compound & space group & case & functional & remark & result & observed \\
\hline
cubic BiRhSe & #198 & +3% biaxial strain in the (111) plane, other dimensions held & r²SCAN & - & calculated band gap 0.3 eV & - \\
rhombohedral zinc aluminum selenide (ZnAl$_2$Se$_4$) & #166 & +1% biaxial strain in the (0001) plane & r²SCAN+D3(BJ) & doubtful & average electron effective mass 0.38 m_0 & - \\
tetragonal Li$_2$CsCl$_3$ & #115 & - & GGA-PBEsol & doubtful & hole conductivity effective mass (directional harmonic mean) 1.849 m_0 & - \\
tetragonal VCdO$_3$ & #140 & - & optPBE-vdW & - & V/N 11 Å³/atom & VCdO3 (Pnma): volume = 13.39 Å³/atom (diffraction) \\